DFT results

1. potassium vanadium oxide KV$_{3}$O$_{6}$ (P$\bar{1}$): r²SCAN+U (remark: the magnetic order is undecided) largest local moment 1.38 μB, saturation magnetisation μ_0M_s 0.33 T, FM stabilisation energy against the most favourable competing order 0.0 meV per magnetic atom
2. URh2Ge2 (P4/nmm, no. 129): DFT-r2SCAN largest local moment 2.41 μB, saturation magnetisation μ_0M_s 0.00 T, absolute value of the spin polarization at E$_{F}$ 0.0 %, FM stabilisation energy against the most favourable competing order -33 meV per magnetic atom
3. nickel manganese oxide Ni$_{4}$MnO$_{5}$ (R$\bar{3}$m): r²SCAN+U largest local moment 4.18 μB, saturation magnetisation μ_0M_s 0.00 T, FM stabilisation energy against the most favourable competing order -105 meV per magnetic atom
4. cubic perovskite BaMoO3 (Pm-3m): DFT-r2SCAN largest local moment 0.82 μB, saturation magnetisation μ_0M_s 0.00 T, absolute value of the spin polarization at E$_{F}$ 0.0 %, FM stabilisation energy against the most favourable competing order -112 meV per magnetic atom
5. GdPd3Te6 (R-3): r²SCAN+rVV10 largest local moment 7.07 μB, saturation magnetisation μ_0M_s 0.00 T, absolute value of the spin polarization at E$_{F}$ 0.0 %, FM stabilisation energy against the most favourable competing order -4445 meV per magnetic atom
6. NaMn2ScO6 (Pmc21): DFT-r2SCAN largest local moment 2.39 μB, saturation magnetisation μ_0M_s 0.00 T, FM stabilisation energy against the most favourable competing order -43 meV per magnetic atom
7. vanadium(II) fluoride (Pbca): r²SCAN+U+rVV10 largest local moment 2.26 μB, saturation magnetisation μ_0M_s 0.00 T, FM stabilisation energy against the most favourable competing order -26 meV per magnetic atom
8. scandium iron antimonide Sc$_{13}$Fe$_{2}$Sb$_{3}$ (P$\bar{6}$): DFT-PBE largest local moment 0.62 μB, saturation magnetisation μ_0M_s 0.03 T, absolute value of the spin polarization at E$_{F}$ 3 %, FM stabilisation energy against the most favourable competing order 1 meV per magnetic atom
9. lithium iron oxide Li$_{5}$Fe$_{3}$O$_{8}$ (F222): r²SCAN+U (remark: the magnetic order is undecided) largest local moment 3.72 μB, saturation magnetisation μ_0M_s 0.42 T, absolute value of the spin polarization at E$_{F}$ 100 %, FM stabilisation energy against the most favourable competing order -12 meV per magnetic atom
10. sodium ferrite (Fd$\bar{3}$m): r²SCAN+U largest local moment 4.02 μB, saturation magnetisation μ_0M_s 0.00 T, FM stabilisation energy against the most favourable competing order -2 meV per magnetic atom; vs expt.: NaFeO2 (R-3m): saturation moment per atom = 1.25 μB (in a saturating field, pulsed-field magnetization to 25 T); NaFeO2 (β, Pna21): ordered moment = 4.2 μB (for Fe, 290 K)
11. Ruddlesden-Popper Sr$_{3}$Co$_{2}$O$_{7}$: r²SCAN+U (remark: the magnetic order is undecided) largest local moment 2.49 μB, saturation magnetisation μ_0M_s 0.47 T, absolute value of the spin polarization at E$_{F}$ 99 %, FM stabilisation energy against the most favourable competing order 0.0 meV per magnetic atom
12. CsGdPt6B2 (P6/mmm): DFT-r2SCAN largest local moment 7.04 μB, saturation magnetisation μ_0M_s 0.00 T, absolute value of the spin polarization at E$_{F}$ 0.0 %, FM stabilisation energy against the most favourable competing order -1 meV per magnetic atom